First-principles data

Crystal; Space group; Case; Functional; Remark; Result; experiment
CSi5; P3m1; at 3 GPa; revTPSS; -; density of states within about 0.2 eV of the Fermi level 0.144 states/eV per atom; -
SnO₂ (tin oxide); P4₂/nmc, No. 137; -; optB88-vdW; -; volume 12 Å³/atom; SnO2 (P42/mnm): volume 11.91 Å³/atom (diffraction)
Br₃K₄P₃; Cm, No. 8; -; rev-vdW-DF2; -; volume 38 Å³/atom; -
ZrTaC₂ (zirconium tantalum carbide); Pmm2, No. 25; (001) in-plane biaxial strain of -2.25%, no out-of-plane cell relaxation; GGA-PBEsol; doubtful; energy relative to the unstrained cell 28.06 meV/atom; -